Computed values

Formula; Space group; Theory; Remark; Cell volume per atom [Å³ per atom]; measured
RhSi; P2_1/c; PBE; -; 13.6; volume 13.04 Å³/atom (diffraction)
InGaTe5; I-4; PET-OMat-S (machine-learned potential); -; 35.7; -
ordered Rb0.75Na0.25MgF3; Im-3m; SevenNet-0 (machine-learned potential); -; 13.7; -
r-BN; -; rev-vdW-DF2; -; 8.9; BN (F-43m): volume 5.91 Å³/atom (diffraction)
CsSbF6; R-3; optB88-vdW; -; 17.7; volume 18.62 Å³/atom (diffraction)
Ta2NbVO10; Pm; PET-MAD-S 1.6 (machine-learned potential); -; 17.3; -
tetragonal zircon BiVO4; -; PET-OMat-S (machine-learned potential); -; 14.9; volume 14.63 Å³/atom (diffraction)
WZ AlAs; -; PBEsol; -; 23.0; AlAs (F-43m): volume 22.67 Å³/atom (diffraction)
MgZnCd2O4; Cmc21; MACE-MPA-0 (machine-learned potential); -; 14.5; -
InSn; Pm-3m; MS2; -; 25.5; -
ordered Ge0.5Si0.5O2; Cmmm; rSCAN; -; 8.6; -
WO3; P4/nmm; PET-OMat-S (machine-learned potential); doubtful; 14.3; volume 13.83 Å³/atom (diffraction)